{"formula": "rhombohedral NbTe2", "sg": "#160", "xc": "r²SCAN+rVV10", "density of states within about 0.2 eV of the Fermi level [states/eV per atom]": 0.915, "mean Fermi velocity [10⁵ m/s]": 2.612}
{"formula": "orthorhombic TiPdSi2", "sg": "#26", "case": "under biaxial strain of +3% in the (001) plane", "xc": "DFT (PBEsol)", "volume [Å³/atom]": 15}
{"formula": "monoclinic Mg3CdZn4O8", "sg": "#6", "xc": "HSE06@PBE", "calculated band gap [eV]": 2.5}
{"formula": "hexagonal SiC", "sg": "#187", "xc": "r2SCAN meta-GGA", "formation energy [eV/atom]": 1.1, "experiment": "SiC (phase not stated): formation enthalpy = -15 kcal/mol, or -0.325 eV/atom (298 K)"}
{"formula": "Sc3SnC", "sg": "Pm-3m", "xc": "DFT (PBEsol)", "formation energy [eV/atom]": -0.9}
{"formula": "tetragonal MgLa6Al", "sg": "#123", "xc": "PET-OMAD-S (machine-learned potential)", "remark": "without LO-TO splitting", "highest zone-center phonon [cm-1]": 177}
{"formula": "trigonal Zn3S2Se", "sg": "#156", "xc": "DFT (PBEsol)", "calculated band gap [eV]": 1.3}
{"formula": "B2 CoFe", "case": "pressure: 4.5 GPa", "xc": "EAM (force field)", "volume [Å³/atom]": 11, "experiment": "CoFe (Pm-3m) at ambient pressure: volume = 11.66 Å³/atom (diffraction)"}
{"formula": "tetragonal Pb2BiNbO6", "sg": "#123", "xc": "r2SCAN meta-GGA", "density of states within about 0.2 eV of the Fermi level [states/eV per atom]": 0.169}
{"formula": "TiMo3C4", "sg": "C2/m", "case": "+1% biaxial strain in the (001) plane", "xc": "DFT (PBE)", "density of states within about 0.2 eV of the Fermi level [states/eV per atom]": 0.437}
{"formula": "NaSbSeTe", "case": "atomically thin sheet, -2.4% uniaxial strain along the shortest lattice vector", "xc": "rev-vdW-DF2", "energy relative to the unstrained cell [meV/atom]": 3.080, "uniaxial stress, positive in tension [N/m]": -1.629}
{"formula": "tetragonal Ga2Al3Sb5", "sg": "#119", "case": "pressure: 6 GPa", "xc": "PW91", "hole mass (harmonic mean over directions) [m_e]": 0.170}
{"formula": "trigonal Sn3S4Se2", "sg": "#164", "case": "P-3m1 configuration, 17% heteroatomic pairs", "xc": "PET-MAD-S 1.6+D3(BJ) (machine-learned potential)", "volume [Å³/atom]": 24}
{"formula": "PdCrO2", "sg": "R-3m", "xc": "DFT-LDA", "remark": "not the ground state", "volume [Å³/atom]": 11}
{"formula": "tetragonal Pb5S2Se2Te", "sg": "#107", "xc": "DFT (PBE)", "calculated smallest direct gap [eV]": 0.388}
{"formula": "SnSi3", "sg": "R3m", "case": "-0.75% biaxial strain in the (0001) plane", "xc": "PET-OMAD-S (machine-learned potential)", "volume [Å³/atom]": 23}